Calculations on LiPa₃O₈ (lithium protactinium oxide) (Pm-3m) with HSE yield a calculated lowest direct bandgap of 4.35 eV, a calculated band-gap energy (incl. SOC) of 4.07 eV, a crystal density of 9.27 g cm⁻³ and a signed distance to the hull of all other phases (positive above) of -28 meV atom⁻¹. Calculations on Sn₂Te₅ (tin telluride) (C2/m) with r²SCAN (remark: with spin-orbit coupling) yield a signed distance to the hull of all other phases (positive above) of 63 meV atom⁻¹. With r²SCAN, we obtain for HfZrPt₆ intermetallic (P6₃/mmc) a majority-minus-minority spin polarisation of the current of 0.00 %, a minimum plasma frequency over all directions of 1.83 eV, a ħω_p (largest principal component) of 2.61 eV, a ρλ product of 66.8 10⁻¹⁶ Ω m², a best-axis resistivity scaling figure of merit ρ_0 × λ of 42.5 10⁻¹⁶ Ω m² and a ρλ along the worst axis of 93.6 10⁻¹⁶ Ω m². Calculations on a (101) slab of YbBr₂ (ytterbium bromide) (Pnnm) with r²SCAN (remark: may be polar) yield a surface energy γ of 1.2 J/m2. With r²SCAN, we obtain for BaIrGe₃ (barium iridium germanide) (I4mm) a coherence length ξ of the defect-free superconductor calculated with the r2SCAN functional of 2681 nm, a clean-limit London penetration depth (r2SCAN) of 60 nm, a r2SCAN product λ⟨ω²⟩ of EPC constant and mean square phonon frequency of 99 meV² and a logarithmic average phonon frequency ω_log in r2SCAN of 13.7 meV. With r²SCAN, we obtain for cubic Laves phase Pd₂Sr a V/N of 20 Å³ per atom. Measurements on it find a volume of 19.97 Å³/atom (diffraction). Calculations on a (311) slab of fcc Sm with r²SCAN yield a surface energy γ of 1.0 J/m2. With Boltzmann equation in r2SCAN+rVV10, with Be's mass set to 112.4, we obtain for chalcopyrite As₂BeSi (temperature: 300, grain: 20, mass of: Be, mass: 112.4) a wave-like tunneling fraction of the lattice thermal conductivity at 300 K from the Boltzmann transport equation in r2SCAN with the mass of one element altered of 0.49 %, a Γ_4ph/Γ_total of heat-carrying phonons at 300 K (r2SCAN, BTE, mass of one element changed) of 5.2 %, a κ-weighted median phonon MFP at 300 K with mass substitution on one element (Boltzmann transport, r2SCAN meta-GGA) of 237.1 nm, a lattice thermal conductivity along the a axis at 300 K from the Boltzmann transport equation in r2SCAN with the atomic mass of one element changed of 26.51 W/m·K, a b-axis lattice thermal conductivity at 300 K (BTE, r2SCAN) with the atomic mass of one element changed of 26.51 W/m·K and a κ_ph ∥ c (300 K, phonon BTE, DFT-r2SCAN, modified mass for one element) of 26.72 W/m·K. With r2SCAN+rVV10, we obtain for a (11-22) slab of Zr₁₀In₃Bi₃ intermetallic (P-62m) a surface energy γ of 1.6 J/m2. With r2SCAN+rVV10, we obtain for a (001) slab of pyrophyllite dehydroxylate (Al₂O₁₁Si₄) a surface energy γ of 0.1 J/m2. Calculations on ReTe₂ (rhenium telluride) (P-1) with derived from AMSET without the carriers' screening of phonons (r2SCAN's bands fitted to HSE06's, with spin-orbit coupling), and from the phonons' Boltzmann equation (r2SCAN+rVV10) yield a peak n-type ZT at 600 K with the lattice thermal conductivity scaled from 300 K of 0.147. Calculations on In3CrO6 (R-3) with r2SCAN+U yield a r2SCAN+U BTE phonon MFP at 50% thermal conductivity accumulation at 300 K of 151.7 nm and a four-phonon contribution to the total scattering rate of heat-carrying phonons at 300 K (BTE, r2SCAN+U) of 3.5 %. Calculations on a (31-3) slab of AgCd₂InS₄ (silver cadmium indium sulfide) (Cm) with r2SCAN+rVV10 yield a surface energy γ of 0.6 J/m2. With r²SCAN, we obtain for Y₄Ti₃O₁₂ (yttrium titanium oxide) (P1) a compression modulus of 150 GPa. Calculations on Dy₃Al₄ intermetallic (Immm) with r²SCAN yield an ω_p,mid/ω_p,max (principal values) of 0.67, a solar absorptance of a flat surface of 46 %, a visible light transmittance of a film 200 nm thick of 0.00 %, a plasmonic figure of merit −ε′/ε″ at 555 nm of 0.00, an optical reflectance for 555 nm light of 48 % and a difference in reflectivity between polarization directions at a wavelength of 555 nm of 8 points. Calculations on As4Te3Se3 (R3m) with HSE yield a calculated lowest direct bandgap of 0.71 eV. With r2SCAN+rVV10, we obtain for F₆GeK₂ (P6₃mc) a magnetic moment of 0.0 μB/atom. Calculations on alpha-hexacelsian (Al₂BaO₈Si₂) with r²SCAN yield a shear modulus of 38 GPa and a Young's modulus of 100 GPa. In experiments on Al2BaO8Si2 (celsian, C2/c), the Young's modulus is 100 GPa (ceramic). With r²SCAN, we obtain for Nb₃SbTe₃ (P6₃/m) a compression modulus of 68 GPa. Calculations on PrCuZn intermetallic (Pnma) with r²SCAN yield a formation energy from the elements of -0.3 eV per atom. Calculations on chalcopyrite CuGaS2 (I-42d) with HSE yield a calculated lowest direct bandgap of 2.15 eV, a calculated band-gap energy (incl. SOC) of 2.14 eV, a crystal density of 4.32 g cm⁻³ and a signed distance to the hull of all other phases (positive above) of -103 meV atom⁻¹. Experimentally, it has a band gap of 2.4 eV (chalcopyrite, direct), a band gap of 2.4 eV (chalcopyrite) and a density of 4.35 g/cm³ (gallite, calculated from X-ray cell). Calculations on Cu₂In₂S₆Si (Cc) with AMSET without the carriers' screening of phonons (r2SCAN's bands fitted to HSE06's, with spin-orbit coupling) yield a μ_h (AMSET, 600 K) of 2 cm²/Vs, a p-type PF_max (AMSET, 600 K) of 5.4 μW/(cm K²), a Seebeck coefficient calculated with AMSET at 600 K and a hole concentration of 10¹⁹ cm⁻³ of 520 μV/K, a peak p-type ZT at 600 K with an assumed lattice thermal conductivity of 0.27, an AMSET hole mobility along the second-best axis at 600 K of 2 cm²/Vs and a polar optical phonon scattering rate of holes in the pure crystal at 600 K of 353.5 per ps. Calculations on IrIn₅ intermetallic (I4/mcm) with r²SCAN yield a compression modulus of 78 GPa. With r2SCAN+rVV10, we obtain for In2TeS2 (I41md) a κ_L along a at 300 K (BTE, r2SCAN) of 1.73 W/m·K, a BTE-calculated b-direction phonon thermal conductivity κ_ph at 300 K in r2SCAN of 1.73 W/m·K, a κ_ph ∥ c (300 K, BTE, r2SCAN) of 1.80 W/m·K, a thermal-conductivity-weighted median phonon mean free path at 300 K from r2SCAN BTE calculations of 47.3 nm, a direction-averaged phonon thermal conductivity of the isotopically pure crystal at 300 K from the Boltzmann transport equation with r2SCAN of 1.76 W/m·K and a four-phonon contribution to the total scattering rate of heat-carrying phonons at 300 K (BTE, r2SCAN) of 20.3 %. With r²SCAN, we obtain for Cu₃Si (copper silicide) (P6₃/mmc) a formation energy from the elements of -0.1 eV per atom. When Cu3Si (phase not stated) is measured, the formation enthalpy is -13.6 kJ/mol. With r²SCAN, we obtain for Sc6Ru5 (Immm) a magnetic moment of 0.0 μB/atom. Calculations on orthorhombic Sr2Si (Pnma) with evGW0 yield a calculated E_gap of 1.0 eV. Calculations on BeSO4·4H2O (I-4c2) with HSE yield a calculated E_gap of 7.4 eV. With r2SCAN's bands fitted to HSE06's (with spin-orbit coupling), we obtain for Bi₄Se₃Te₃ (R3m) (temperature: 600, bands: hse06, doping: 19) a HSE06+SOC band gap of the bands used (negative for band overlap) of 0.23 eV. Calculations on Sc₄GaTe (scandium gallium telluride) (Pnma) with r²SCAN yield a crystal density of 4.68 g cm⁻³, a signed distance to the hull of all other phases (positive above) of 16 meV atom⁻¹, a cohesion energy of 4.27 eV per atom and a total density of states (TDOS) at E_F of 0.60 per eV per atom. With r²SCAN, we obtain for FeCoB (iron cobalt boride) (Fmmm) a site magnetic moment (max.) of 2.40 μB, an absolute DOS spin polarization at E_F of 59 % and a ferromagnetic stabilization energy relative to the lowest competing magnetic order of 102 meV per magnetic atom. Calculations on Mn5V4O12 (C2/c) with r2SCAN+U (remark: the magnetic order is undecided) yield a site magnetic moment (max.) of 4.10 μB, a J_s of 0.00 T and a ferromagnetic stabilization energy relative to the lowest competing magnetic order of -15.5 meV per magnetic atom.